At the r2SCAN level, Co2ScHf3 [Fmm2] shows a volume of 17.9 Å3/atom.
According to RS-DDH, CsRbTe [P4/nmm] has a calculated lowest direct bandgap of 2.960 eV.
According to LDA, CoNi7 [Fm-3m] (on the lattice of CoIr7) has a magnetization M of 0.82 μ_B/atom.
According to HSE06, Pt2CdGa2 [P-3m1] has a calculated energy gap of 0.00 eV.
At the PBEsol level, BAl6Sb6As [R3m] shows a lowest zone-center optical phonon frequency (negative if imaginary) of 29.01 cm^-1.
According to MVS, Al5ScN6 [P31m] has an effective mass of electrons of 0.99 mₑ.
According to r2SCAN, Al7P2As3Sb2 [R3m] has an E_f of -0.51 eV per atom.
According to PBEsol+DMFT, IrCoLuGe2 [I-4m2] (-1.5% biaxial strain parallel to (001)) has a maximum dynamically screened moment of a d shell in the paramagnetic state of 0.101 Bohr magnetons, a largest instantaneous d-shell magnetic moment of 1.395 Bohr magnetons and a quasiparticle mass enhancement 1/Z of 1.150.
According to MACE-MPA-0 (machine-learned potential), AlLuLa2S6 [R3] has an incompressibility of 61 GPa.
At the r2SCAN level, Sr2N2Cl [C2/c] (remark: without LO-TO splitting) shows an ω_max(Γ) of 1265 cm^-1.
According to HISS, BiLaK2Te4 [P2/m] has a calculated lowest direct bandgap of 2.415 eV.
At the PBEsol+DMFT level, AlGa2Ti [I4/mmm] shows a maximum dynamically screened moment of a d shell in the paramagnetic state of 0.137 Bohr magnetons, a largest instantaneous d-shell magnetic moment of 1.660 Bohr magnetons and a quasiparticle mass enhancement 1/Z of 1.146.
At the r2SCAN level, Ti4Bi2O11 [C2/m] (+2% biaxial strain parallel to (001)) (remark: without LO-TO splitting) shows an ω_max(Γ) of 888 cm^-1.
At the PET-OMat-S (machine-learned potential) level, BaSrAg2S2Se [Cm] shows a transverse sound velocity vt of the polycrystalline aggregate of 1.980 km s⁻¹ and a Debye temperature from elastic constants of 217.6 K.
According to PBEsol+D3(BJ), RbHI2 [I4/mcm] (on the lattice of CsHI2) has a lowest zone-center optical phonon frequency (negative if imaginary) of 21.72 cm^-1.
At the PBEsol level, tetragonal KN3 [I4/mcm] (-2% uniaxial strain along [100]) (remark: without LO-TO splitting) shows an ω_max(Γ) of 2102 cm^-1. Experimentally, unstrained KN3 (I4/mcm) has a highest zone-centre phonon of 2002 cm⁻¹ (infrared).
According to PET-OMAD-S (machine-learned potential), CuCdY [I4mm] has a lowest zone-center optical phonon frequency (negative if imaginary) of 116.0 cm^-1.
According to r2SCAN, ZnCuY2 [P4/mmm] has a density ρ of 5.866 g/cm³, an average nearest-neighbor distance ⟨dNN⟩ of 3.026 angstrom, a cell parameter a of 3.494 angstrom, a c lattice constant of 7.113 angstrom and a ⟨dNN⟩ (Cu site, 8-fold coordination) of 3.008 angstrom.
According to evGW0@r²SCAN, ZnCa2O3 [Immm] has a calculated lowest direct bandgap of 4.961 eV.
At the r2SCAN level, MgCdO2 [Pmmn] shows a density ρ of 6.194 g/cm³, an average nearest-neighbor distance ⟨dNN⟩ of 2.143 angstrom, a cell parameter a of 3.119 angstrom, a cell length b of 4.513 angstrom, a c lattice constant of 6.427 angstrom and a shortest distance between cadmium and a neighbouring atom of 2.262 angstrom.
According to PBEsol, InBaSb [P3m1] has an incompressibility of 33 GPa.
According to SevenNet-0 (machine-learned potential), NbV2Sb [Ama2] has a volume of 16.5 Å3/atom.
According to DD-RSH-CAM, Sc3InAl2N6 [P-3m1] has a calculated energy gap of 2.70 eV.
At the r2SCAN level, Al2BaSe2Te2 [Cccm] shows a static εr of 9.5.
At the LDA level, HgP2 [Pna2_1] shows an effective mass of electrons of 0.23 mₑ.
At the PET-MAD-S 1.6 (machine-learned potential) level, GaLiTe2 [R-3m] shows an incompressibility of 36 GPa.
At the r²SCAN+D3(BJ) level, YSF [Pnma] (-1% biaxial strain parallel to (001)) shows a lowest zone-center optical phonon frequency (negative if imaginary) of 38.66 cm^-1, an ε∞ (isotropic average) of 4.221 and a polarization-averaged long-wavelength refractive index of 2.054.
At the LDA level, Ag3C3N3TeS2 [Cm] shows a volume of 22.6 Å3/atom.
According to HSE06, SnSi6C [Pm] has a calculated energy gap of 0.00 eV.
According to HSE06, K2CoO2F [P-3m1] has a calculated lowest direct bandgap of 4.244 eV, a Hill-averaged shear modulus GH of 66.31 GPa, an E_VRH of 164.1 GPa, an elastic modulus C11 of 208.6 GPa, an elastic modulus C12 of 49.17 GPa and an elastic modulus C13 of 51.30 GPa.
According to LDA, TiZrPb2O6 [Cm] (-4.5% biaxial strain parallel to (010), zero out-of-plane strain) has a calculated energy gap of 2.18 eV.
According to HSE06, Ta5Pt [Cmmm] has an average DOS within approximately ±0.2 eV of the Fermi level of 0.613 states/eV per atom, a Hill-averaged shear modulus GH of 63.89 GPa, an E_VRH of 175.2 GPa, a Poisson's ratio νH in the Hill approximation of 0.371, a longitudinal wave velocity of the polycrystalline aggregate of 4.215 km s⁻¹ and a transverse sound velocity vt of the polycrystalline aggregate of 1.910 km s⁻¹.